Computed values

According to DFT-HSE06, Co2AgCuAl6 [P3m1, trigonal] (at 6 GPa) has a calculated energy gap of 0.00 eV.
According to DFT-PBEsol, Ca2IrInO6 [C2/m] has a 589 nm reflectivity of 23.83 %, a n(589 nm) of 2.395, a k (589 nm) of 1.025, a n(193 nm) of 1.970 and a k (193 nm) of 1.137.
At the PBEsol+SOC level, Eu2H3Cl [P-3m1] shows a total magnetic moment per atom of 2.32 μB per atom.
According to DFT-PBEsol, Ba3Sc2HfO9 [P-3m1, trigonal] (-0.5% biaxial strain in the (0001) plane) has a density of electronic states g(E) within roughly 0.4 eV on either side of the Fermi level of 0.792 states/eV per atom, a strain-induced change in total energy of 0.617 meV per atom and an average in-plane stress (tensile positive) of -1.155 GPa.
At the DFT-PBEsol level, Al5P3As2 [C2, monoclinic] shows a formation enthalpy of -0.52 eV per atom.
At the PET-OMat-S+D3(BJ) (machine-learned potential) level, Ag4SiGeS6 [Cm, monoclinic] (at 8 GPa) shows an atomic volume of 18.1 Å3/atom.
According to DFT-HSE06, Sn2ZrPbO6 [P4mm, tetragonal] (at 5 GPa) has an a of 4.069 angstrom, a unit cell dimension c of 8.221 angstrom, a density ρ of 7.709 g/cm³, an average distance from each atom to its closest neighbor of 2.108 angstrom, a distance from zirconium to the closest atom in its first coordination shell of 1.983 angstrom and a longest Zr bond length in the first coordination shell of 2.168 angstrom.
According to DFT-r2SCAN, Rb4PtAs2 [R-3m] (at 3 GPa) has a density of electronic states g(E) within roughly 0.2 eV on either side of the Fermi level of 0.931 states/eV per atom.
According to DFT-PBEsol, Lu3ZrAs4 [Cmmm, orthorhombic] has a density of electronic states g(E) within roughly 0.2 eV on either side of the Fermi level of 0.242 states/eV per atom, a G_VRH of 65.69 GPa, an E_VRH of 160.9 GPa, a Poisson's ratio from the Hill-averaged bulk and shear moduli of 0.225, an isotropic aggregate V_P of 4.552 km s⁻¹ and a transverse acoustic velocity v_T in polycrystalline form of 2.713 km s⁻¹.
At the DFT-PBEsol level, InGaB2As4 [P1, triclinic] (on the lattice of InGaB2P4) shows a density of electronic states g(E) within roughly 0.4 eV on either side of the Fermi level of 0.062 states/eV per atom.
At the SCAN level, SrPb3 [Pm-3m] shows a calculated energy gap of 0.00 eV. As measured, it has a band gap of 0 eV (a metal, no gap).
At the DFT-PBEsol level, Ca3Mn2CoRu3Sb6 [F222] (remark: doubtful) shows a total magnetic moment per atom of 0.32 μB per atom.
According to DFT-r2SCAN, Mg2SbAs3 [Cmc2_1, orthorhombic] has a G_VRH of 20.10 GPa, an E_VRH of 53.16 GPa, a Poisson's ratio from the Hill-averaged bulk and shear moduli of 0.322, an isotropic aggregate V_P of 4.396 km s⁻¹ and a transverse acoustic velocity v_T in polycrystalline form of 2.252 km s⁻¹.
At the DFT-PBEsol level, Ba3Ga2Ge2 [Immm, orthorhombic] (-1.2% biaxial strain in the (001) plane) shows a calculated energy gap of 0.00 eV.
According to DFT-HSE06, Ta3Pd2 [I4/mmm, tetragonal] (+3% biaxial strain in the (100) plane) has a density of electronic states g(E) within roughly 0.2 eV on either side of the Fermi level of 0.492 states/eV per atom.
At the rMS-RPBEl level, Ag2HgSiS3Te [Cm, monoclinic] (remark: doubtful: it includes the strain energy of another functional's geometry) shows a formation enthalpy of -0.19 eV per atom.